| formula | space group | theory | result | observed |
|---|---|---|---|---|
| HfV2Rh9 | P-3m1 | DFT (r2SCAN) | density 11.95 g/cm³; mean distance to the nearest neighbour 2.659 Å; lattice constant a 5.409 Å; lattice constant c 6.615 Å; mean distance from V to its 12 nearest neighbours 2.689 Å; mean distance from Hf to its 12 nearest neighbours 2.733 Å | - |
| AuScO2 | R-3m | DFT-PBEsol | density 8.399 g/cm³; mean distance to the nearest neighbour 2.048 Å; lattice constant a 3.216 Å; lattice constant c 18.14 Å; mean distance from the Sc site to its 6 nearest neighbours 2.106 Å | - |
| MgZn3Se3Te | Cm | hybrid DFT (HSE06) | density 4.772 g/cm³; mean distance to the nearest neighbour 2.510 Å; lattice constant a 15.36 Å; lattice constant b 4.166 Å; lattice constant c 7.201 Å; β of the conventional cell 117.9 ° | - |
| TiRuGa | P-62m | DFT (r2SCAN) | density 8.253 g/cm³; mean distance to the nearest neighbour 2.536 Å; lattice constant a 6.909 Å; lattice constant c 3.193 Å; mean distance from the Ti site to its 13 nearest neighbours 2.846 Å | - |
| SrLa2Ga3 | P4/mmm | DFT (r2SCAN) | density 5.750 g/cm³; mean distance to the nearest neighbour 3.264 Å; lattice constant a 3.815 Å; lattice constant c 11.40 Å; mean distance from the Sr site to its 8 nearest neighbours 3.376 Å | - |
| TiAu5 | Cmmm | DFT (r2SCAN) | density 16.51 g/cm³; mean distance to the nearest neighbour 2.827 Å; lattice constant a 4.212 Å; lattice constant b 12.41 Å; lattice constant c 3.975 Å; mean distance from the Au site to its 12 nearest neighbours 2.911 Å | - |
| HfMnRuRh | F-43m | DFT (r2SCAN) | density 11.76 g/cm³; mean distance to the nearest neighbour 2.717 Å; lattice constant a 6.275 Å; mean distance from the Ru site to its 8 nearest neighbours 2.717 Å | - |
| Bi2ScAlO6 | R-3 | DFT (r2SCAN) | density 7.969 g/cm³; mean distance to the nearest neighbour 2.030 Å; lattice constant a 5.645 Å; lattice constant c 13.27 Å; mean distance from the Bi site to its 3 nearest neighbours 2.367 Å | - |
| AsTe2 | C2/m | r2SCAN+D3(BJ) | density 5.911 g/cm³; mean distance to the nearest neighbour 2.671 Å; lattice constant a 17.38 Å; lattice constant b 4.124 Å; lattice constant c 13.03 Å; β of the conventional cell 127.4 ° | - |
| In4P3Sb | I-42m | DFT (r2SCAN) | density 5.020 g/cm³; mean distance to the nearest neighbour 2.594 Å; lattice constant a 6.069 Å; lattice constant c 12.10 Å; mean distance from the In site to its 4 nearest neighbours 2.629 Å | - |
| MgHgSn2As4 | I-4 | DFT (r2SCAN) | density 5.639 g/cm³; mean distance to the nearest neighbour 2.624 Å; lattice constant a 6.120 Å; lattice constant c 11.98 Å; mean distance from the Hg site to its 4 nearest neighbours 2.663 Å | - |
| MgAs2 | I4122 | DFT (r2SCAN) | density 3.983 g/cm³; mean distance to the nearest neighbour 2.528 Å; lattice constant a 7.943 Å; lattice constant c 4.603 Å; mean distance from the Mg site to its 4 nearest neighbours 2.669 Å | - |
| MgZr3 | Pm-3m | DFT (r2SCAN) | density 5.506 g/cm³; mean distance to the nearest neighbour 3.167 Å; lattice constant a 4.479 Å; mean distance from the Zr site to its 12 nearest neighbours 3.167 Å | - |
| Pb2HgSnSe4 | P2/m | DFT (r2SCAN) | density 7.960 g/cm³; mean distance to the nearest neighbour 2.975 Å; lattice constant a 7.383 Å; lattice constant b 4.256 Å; lattice constant c 7.413 Å; β of the conventional cell 110.0 ° | - |
| Hf2TaRu | P4/mmm | DFT (r2SCAN) | density 14.40 g/cm³; mean distance to the nearest neighbour 2.841 Å; lattice constant a 3.224 Å; lattice constant c 7.092 Å; mean distance from the Ta site to its 8 nearest neighbours 2.990 Å | - |
| PtAg | P-3m1 | DFT (r2SCAN) | density 15.66 g/cm³; mean distance to the nearest neighbour 2.788 Å; lattice constant a 2.788 Å; lattice constant c 9.544 Å; mean distance from the Pt site to its 12 nearest neighbours 2.828 Å | - |
| Sc6AsPS4 | C2/m | DFT (r2SCAN) | density 3.798 g/cm³; mean distance to the nearest neighbour 2.617 Å; lattice constant a 19.35 Å; lattice constant b 3.732 Å; lattice constant c 6.470 Å; β of the conventional cell 109.5 ° | - |
| ZrTiW2Si2 | P4mm | DFT (r2SCAN) | density 9.475 g/cm³; mean distance to the nearest neighbour 2.658 Å; lattice constant a 3.727 Å; lattice constant c 7.101 Å; mean distance from the W site to its 8 nearest neighbours 2.643 Å | - |
| Mo6AlGe | Pm-3 | DFT (r2SCAN) | density 9.273 g/cm³; mean distance to the nearest neighbour 2.545 Å; lattice constant a 4.945 Å; mean distance from Ge to its 12 nearest neighbours 2.764 Å; mean distance from Al to its 12 nearest neighbours 2.765 Å | - |
| Nb6SbAl | Pm-3 | DFT (r2SCAN) | density 8.165 g/cm³; mean distance to the nearest neighbour 2.638 Å; lattice constant a 5.237 Å; mean distance from the Sb site to its 12 nearest neighbours 2.945 Å | - |
| Pd2Au2Zn | I4/mmm | DFT (r2SCAN) | density 14.36 g/cm³; mean distance to the nearest neighbour 2.692 Å; lattice constant a 2.943 Å; lattice constant c 17.95 Å; mean distance from the Zn site to its 8 nearest neighbours 2.590 Å | - |
| Sc3Te2Se | P-3m1 | DFT-PBEsol | density 5.694 g/cm³; mean distance to the nearest neighbour 2.787 Å; lattice constant a 3.990 Å; lattice constant c 9.924 Å; mean distance from the Sc site to its 6 nearest neighbours 2.841 Å | - |
| ZrV2Ga4 | I4/mmm | DFT (r2SCAN) | density 7.344 g/cm³; mean distance to the nearest neighbour 2.579 Å; lattice constant a 6.434 Å; lattice constant c 5.156 Å; mean distance from the Zr site to its 4 nearest neighbours 2.758 Å | a = 6.462, c = 5.207 Å |
| NiPt2Rh | P4/mmm | DFT (r2SCAN) | density 16.50 g/cm³; mean distance to the nearest neighbour 2.697 Å; mean distance from Ni to its 12 nearest neighbours 2.698 Å; mean distance from Pt to its 12 nearest neighbours 2.698 Å | - |
| N2Te3O2 | C2/c | rVV10 | density 5.665 g/cm³; mean distance to the nearest neighbour 1.992 Å; lattice constant a 19.46 Å; lattice constant b 3.838 Å; lattice constant c 6.957 Å; β of the conventional cell 92.20 ° | - |
| Hg2SnGeP4 | I-4 | DFT (r2SCAN) | density 6.222 g/cm³; mean distance to the nearest neighbour 2.422 Å; lattice constant a 5.820 Å; lattice constant c 11.29 Å; mean distance from the Hg site to its 4 nearest neighbours 2.561 Å | - |
| BaSrHf2O6 | Imm2 | hybrid DFT (HSE06) | density 7.965 g/cm³; mean distance to the nearest neighbour 2.193 Å; lattice constant a 5.854 Å; lattice constant b 8.241 Å; lattice constant c 5.860 Å; mean distance from the Hf site to its 6 nearest neighbours 2.085 Å | - |
| Ti2NbSe6 | R-3 | r2SCAN+D3(BJ) | density 5.604 g/cm³; mean distance to the nearest neighbour 2.556 Å; lattice constant a 6.085 Å; lattice constant c 18.36 Å; mean distance from Ti to its 6 nearest neighbours 2.552 Å | - |
| Ti3Mo3Au2 | R32 | DFT (r2SCAN) | density 10.66 g/cm³; mean distance to the nearest neighbour 2.586 Å; lattice constant a 7.096 Å; lattice constant c 8.840 Å; mean distance from the Mo site to its 14 nearest neighbours 2.931 Å | - |
| TiS2Br2 | C2/m | HSE06+D3 | density 3.675 g/cm³; mean distance to the nearest neighbour 2.319 Å; lattice constant a 6.558 Å; lattice constant b 11.45 Å; lattice constant c 7.054 Å; β of the conventional cell 112.0 ° | - |
| Ta3ZrN4 | P-6m2 | DFT (r2SCAN) | density 12.90 g/cm³; mean distance to the nearest neighbour 2.225 Å; lattice constant a 2.974 Å; lattice constant c 11.60 Å; mean distance from the Zr site to its 6 nearest neighbours 2.317 Å | - |
| Cs3RbSr2Ca2As4 | Fmm2 | DFT (r2SCAN) | density 3.700 g/cm³; mean distance to the nearest neighbour 3.242 Å; lattice constant a 10.65 Å; lattice constant b 10.65 Å; lattice constant c 16.44 Å; mean distance from Rb to its nearest neighbour 3.612 Å | - |